ordered Cd0.5Mg0.5S [R3m, no. 160] was studied in DD-r2SCANH, where its calculated energy band gap equals 3.58 eV.

Within DFT (PBEsol), Sc6Co3NiZn2 [I4mm, no. 107] is found to have a calculated energy band gap of 0.00 eV.

Within r2SCAN+D3(BJ), AgInSiSe4 [I-4, no. 82] is found to have a calculated energy band gap of 1.73 eV.

alpha-AgGaO2 [R-3m] (+2% uniaxial strain along [11-20]) was studied in HSE06 hybrid DFT, where its calculated energy band gap equals 1.97 eV. Measurements on unstrained AgGaO2 (R-3m) find an optical gap of 2.38 eV (optical onset).

Y2OS2 [Cmc21, no. 36] was studied in optPBE-vdW, where its calculated energy band gap equals 2.32 eV.

Within DD-RSH-CAM, Ca2NH [R-3m] is found to have a calculated energy band gap of 3.59 eV.

3R-TaS2 [R3m, no. 160] (under uniaxial strain of -1% in the [0001] direction) was studied in rVV10, where its calculated energy band gap equals 0.00 eV.

AgCu2Pt [I-4m2, no. 119] was studied in r2SCAN meta-GGA, where its calculated energy band gap equals 0.00 eV.

Si4C3Ge [I-42m, no. 121] (under uniaxial strain of +0.5% in the [110] direction) was studied in HSE06 hybrid DFT, where its calculated energy band gap equals 0.78 eV.

Within r2SCAN meta-GGA, ZrCu2In [Fm-3m, no. 225] is found to have a calculated energy band gap of 0.00 eV.

CuPdAu7 [P312, no. 149] was studied in HSE06 hybrid DFT, where its calculated energy band gap equals 0.00 eV.

AgHf2Ti [P4/mmm, no. 123] was studied in HSE06 hybrid DFT, where its calculated energy band gap equals 0.00 eV.

Within SCAN, BaCu2Ga [R-3m] is found to have a calculated energy band gap of 0.00 eV.

Within HISS, NbTiSi2 [Pmn21, no. 31] is found to have a calculated energy band gap of 0.00 eV.

Cd2Zn2Se3Te [Cm, no. 8] was studied in r2SCAN+rVV10, where its calculated energy band gap equals 1.23 eV.

CsGeSbCl6 [P312, no. 149] was studied in HSE06 hybrid DFT, where its calculated energy band gap equals 3.93 eV.

Within sX-LDA, MgYPdCu [F-43m, no. 216] is found to have a calculated energy band gap of 0.00 eV.

Within HISS, CdZn3Ge2O8 [R-3m, no. 166] is found to have a calculated energy band gap of 4.05 eV.

tetragonal perovskite PbTiO3 ((110)-plane biaxial strain: -1%) was studied in GW (G0W0 from HSE06), where its calculated energy band gap equals 3.86 eV.

Within rVV10, VSnS3Se [P3m1, no. 156] is found to have a calculated energy band gap of 0.00 eV.

Within r2SCAN meta-GGA, La2NiN2 [I4/mmm] is found to have a calculated energy band gap of 0.00 eV.

Within HSE06 hybrid DFT, BaLa [P-3m1, no. 164] is found to have a calculated energy band gap of 0.00 eV.

Rb2PdCl4 [P4/mmm, no. 123] was studied in DFT (PBEsol), where its calculated energy band gap equals 1.62 eV.

VNb3C2P2 [P3m1, no. 156] was studied in DFT-LDA, where its calculated energy band gap equals 0.00 eV.

CdIn2SnO6 [R3, no. 146] (under uniaxial strain of -1.5% in the [1-100] direction) was studied in RS-DDH, where its calculated energy band gap equals 3.08 eV.

Within HSE06 hybrid DFT, Sc4Si3GeO14 [Pm, no. 6] is found to have a calculated energy band gap of 6.47 eV.

Within DFT-LDA, In2ZrCl6 [P-3m1, no. 164] is found to have a calculated energy band gap of 2.51 eV.

Within HSE06 hybrid DFT, HfZrSi [Ima2, no. 46] is found to have a calculated energy band gap of 0.00 eV.

Within r2SCAN meta-GGA, Hg4SSe2Te [Pmm2, no. 25] is found to have a calculated energy band gap of 0.00 eV.

TaNb3N4O4 [Cm, no. 8] was studied in r2SCAN+D3(BJ), where its calculated energy band gap equals 2.12 eV.

BBr3 [P63/m, no. 176] (under 4 GPa) was studied in vdW-DF-cx, where its calculated energy band gap equals 2.89 eV.

Within HSE03, wurtzite SiC (under uniaxial strain of +2.4% in the [1-100] direction) is found to have a calculated energy band gap of 2.95 eV. Experiment gives unstrained SiC (2H, P63mc) a band gap of 3.3 eV (indirect).